Computed values

- cubic Ga4Mn [Im-3m]: TPSS electronic DOS in a window of about ±0.4 eV centered on the Fermi energy 0.326 states/eV per atom, maximum atom-resolved spin moment 1.302 Bohr magnetons; vs measured: ordered moment = 0.8 μB (for Mn, at 1.5 K, by neutron powder diffraction, on a polycrystal)
- YAg2In [Fm-3m]: DFT-HSE06 electronic DOS in a window of about ±0.4 eV centered on the Fermi energy 0.287 states/eV per atom
- Ba2Br5 [Ibam], -2.25% biaxial strain in the (001) plane, other dimensions held: DFT-r2SCAN electronic DOS in a window of about ±0.4 eV centered on the Fermi energy 0.225 states/eV per atom, strain energy Es 7.048 meV atom⁻¹, average in-plane stress (tensile positive) -1.611 GPa
- A15 AuTi3: HISS electronic DOS in a window of about ±0.4 eV centered on the Fermi energy 0.626 states/eV per atom
- trigonal ordered Ga2.5Al0.5N2P [P3m1]: DFT-PBEsol electronic DOS in a window of about ±0.4 eV centered on the Fermi energy 0.072 states/eV per atom, Hill-averaged shear modulus GH 68.34 GPa, Hill-averaged Young's modulus 175.1 GPa, C11 224.4 GPa, C12 88.11 GPa, C13 76.70 GPa
- triclinic Nb2Pd3O8 [P-1], cell parameters taken from Cu3Nb2O8: DFT-PBEsol (remark: doubtful: two programs disagree under PBEsol) electronic DOS in a window of about ±0.4 eV centered on the Fermi energy 0.292 states/eV per atom
- triclinic AgSrI5Br [P1]: DFT-r2SCAN electronic DOS in a window of about ±0.4 eV centered on the Fermi energy 0.373 states/eV per atom
- triclinic InPtNb3Hf [P1]: HSE12s electronic DOS in a window of about ±0.4 eV centered on the Fermi energy 0.679 states/eV per atom
- orthorhombic Cd2ZnFe9 [Cmmm]: rev-vdW-DF2 (remark: doubtful) electronic DOS in a window of about ±0.4 eV centered on the Fermi energy 1.144 states/eV per atom, spin polarisation near the Fermi level 0.85 %, maximum atom-resolved spin moment 1.850 Bohr magnetons
- tetragonal ordered Cd0.5Hg0.5Se [P4/mmm]: vdW-DF-cx electronic DOS in a window of about ±0.4 eV centered on the Fermi energy 0.308 states/eV per atom, highest zone-center phonon frequency of the computed cell 169.5 cm-1
- orthorhombic BiY4AsO4 [Cmmm]: DFT-r2SCAN electronic DOS in a window of about ±0.4 eV centered on the Fermi energy 0.137 states/eV per atom, highest zone-center phonon frequency of the computed cell 623.0 cm-1
- monoclinic RuSr4N4 [C2/c]: DFT (LDA) electronic DOS in a window of about ±0.4 eV centered on the Fermi energy 0.485 states/eV per atom
- tetragonal Pt3Pd3La4Sr2 [I4/mmm]: DFT-r2SCAN electronic DOS in a window of about ±0.4 eV centered on the Fermi energy 0.534 states/eV per atom
- Au [Fm-3m]: r2SCAN-L electronic DOS in a window of about ±0.4 eV centered on the Fermi energy 0.279 states/eV per atom
- tetragonal Sn8Cu2NiIn [I4/mmm]: r2SCAN+rVV10 electronic DOS in a window of about ±0.4 eV centered on the Fermi energy 0.448 states/eV per atom
- rhombohedral Zn4Mn2MgO7 [R3m]: DFT-PBEsol (remark: not the ground state) electronic DOS in a window of about ±0.4 eV centered on the Fermi energy 0.097 states/eV per atom, spin polarisation near the Fermi level 74.29 %, maximum atom-resolved spin moment 3.996 Bohr magnetons
- monoclinic WScMgCaO6 [Cm]: DFT-HSE06 electronic DOS in a window of about ±0.4 eV centered on the Fermi energy 0.212 states/eV per atom, highest zone-center phonon frequency of the computed cell 813.2 cm-1, mixing energy relative to Ca2ScWO6 and Mg2ScWO6 in the C2/m structure 13.36 meV atom⁻¹
- Co8Al3C [P422]: rSCAN electronic DOS in a window of about ±0.4 eV centered on the Fermi energy 0.692 states/eV per atom, spin polarisation near the Fermi level -66.18 %, maximum atom-resolved spin moment 1.500 Bohr magnetons
- tetragonal SnVO4 [I41md]: DFT-PBEsol electronic DOS in a window of about ±0.4 eV centered on the Fermi energy 0.345 states/eV per atom, spin polarisation near the Fermi level 96.43 %, Hill-averaged shear modulus GH 92.76 GPa, Hill-averaged Young's modulus 243.0 GPa, highest zone-center phonon frequency of the computed cell 739.3 cm-1, maximum atom-resolved spin moment 0.862 Bohr magnetons
- tetragonal Hf2Ge [I4/mcm]: optB88-vdW electronic DOS in a window of about ±0.4 eV centered on the Fermi energy 0.409 states/eV per atom
- tetragonal Bi3Hf4Zn4Sb [I4mm]: DFT-r2SCAN electronic DOS in a window of about ±0.4 eV centered on the Fermi energy 0.393 states/eV per atom, highest zone-center phonon frequency of the computed cell 178.5 cm-1, mixing energy relative to ZnHfBi and ZnHfSb in the P4/nmm structure 4.580 meV atom⁻¹
- tetragonal ordered Hf0.25Zr0.75H2 [I4/mmm]: DFT (LDA) electronic DOS in a window of about ±0.4 eV centered on the Fermi energy 0.210 states/eV per atom, mixing energy relative to ZrH2 and HfH2 in the I4/mmm structure -1.609 meV atom⁻¹
- YPd3Au2 [Cmmm]: r2SCAN+SOC electronic DOS in a window of about ±0.4 eV centered on the Fermi energy 0.479 states/eV per atom
- orthorhombic GaMg [Cmmm]: DFT (LDA) electronic DOS in a window of about ±0.4 eV centered on the Fermi energy 0.347 states/eV per atom
- rhombohedral Zn3MnZr2 [R-3m]: DFT-PBEsol electronic DOS in a window of about ±0.4 eV centered on the Fermi energy 0.770 states/eV per atom, Hill-averaged shear modulus GH 71.29 GPa, Hill-averaged Young's modulus 177.9 GPa, C11 200.2 GPa, C12 75.70 GPa, C13 72.06 GPa
- monoclinic TiZr2Y3N6 [C2/m]: vdW-DF3-opt1 electronic DOS in a window of about ±0.4 eV centered on the Fermi energy 0.291 states/eV per atom, mixing energy relative to YTiN2 and YZrN2 in the R-3m structure 13.96 meV atom⁻¹
- Ta4Cu2Ni [Cmmm]: DFT-HSE06 electronic DOS in a window of about ±0.4 eV centered on the Fermi energy 0.672 states/eV per atom, highest zone-center phonon frequency of the computed cell 305.2 cm-1, mixing energy relative to Ta4Cu3 and Ta4Ni3 in the P6/mmm structure 23.95 meV atom⁻¹
- hexagonal AlV3C2 [P63/mmc]: MS0 electronic DOS in a window of about ±0.4 eV centered on the Fermi energy 0.460 states/eV per atom
- TaCo2Al2 [Fmmm]: rev-vdW-DF2 electronic DOS in a window of about ±0.4 eV centered on the Fermi energy 0.826 states/eV per atom, spin polarisation near the Fermi level -43.03 %, maximum atom-resolved spin moment 1.348 Bohr magnetons
- orthorhombic NiZn3Sr2Si4N2 [C222]: DFT-r2SCAN electronic DOS in a window of about ±0.4 eV centered on the Fermi energy 0.225 states/eV per atom, highest zone-center phonon frequency of the computed cell 979.1 cm-1, mixing energy relative to SrNi2Si2N and SrZn2Si2N in the I4/mmm structure -13.09 meV atom⁻¹
- monoclinic Co6RuFe2La3 [C2/m]: DFT-r2SCAN electronic DOS in a window of about ±0.4 eV centered on the Fermi energy 0.859 states/eV per atom, spin polarisation near the Fermi level -40.10 %, highest zone-center phonon frequency of the computed cell 286.3 cm-1, maximum atom-resolved spin moment 2.739 Bohr magnetons, mixing energy relative to LaRuCo2 and LaFeCo2 in the R-3m structure 3.142 meV atom⁻¹
- orthorhombic ordered Hf0.25Zr0.25Ti0.5TaGe [Amm2]: DFT-r2SCAN electronic DOS in a window of about ±0.4 eV centered on the Fermi energy 0.507 states/eV per atom, highest zone-center phonon frequency of the computed cell 267.7 cm-1